DFT results

TaNb2C3 (space group P-3m1), +2.4% uniaxial strain along [0001] / PBE / cell volume per atom: 11.4 A^3/atom
GeSiCSn (space group Pmm2) / PBE / cell volume per atom: 18.6 A^3/atom
FeCo2Ni (space group P4/mmm) / EAM (force field) / cell volume per atom: 11.2 A^3/atom
AlBSF4 (space group F-43m) / PBEsol / cell volume per atom: 11.5 A^3/atom
YInAlN3 (space group I4mm), at 7.5 GPa / PET-OMAD-S (machine-learned potential) / cell volume per atom: 11.5 A^3/atom
InAlO3 (space group Cm) / MACE-MPA-0 (machine-learned potential) / cell volume per atom: 11.7 A^3/atom
C40 vanadium disilicide / PBEsol / cell volume per atom: 12.4 A^3/atom [measured: volume 12.82 Å³/atom (diffraction)]
Cd2HfZrO6 (space group P4/mmm) / WC / cell volume per atom: 13.6 A^3/atom
YAgMnO4 (space group Pbcm) / PBE+U / cell volume per atom: 12.6 A^3/atom
BaNi2GeSn (space group I4mm), +3% uniaxial strain along [110] / PBE / cell volume per atom: 22.4 A^3/atom
MoSiC2 (space group R3m) / PBE / cell volume per atom: 11.7 A^3/atom
A15 Nb3Au, +4.5% uniaxial strain along [110] / PBEsol / cell volume per atom: 17.5 A^3/atom [measured: unstrained Nb3Au (Pm-3n): volume 17.73 Å³/atom (diffraction)]
ScCoTe (space group P-43m) / PBEsol / cell volume per atom: 19.1 A^3/atom
CdZnTe2 (space group R-3m) / PET-OMAD-S (machine-learned potential) / cell volume per atom: 24.7 A^3/atom
In2PAs (space group I-42d), +1% uniaxial strain along [001] / PET-MAD-S 1.6 (machine-learned potential) / cell volume per atom: 27.1 A^3/atom
Cd5S2Se2Te (space group I4mm) / PET-MAD-S 1.6 (machine-learned potential) / cell volume per atom: 23.2 A^3/atom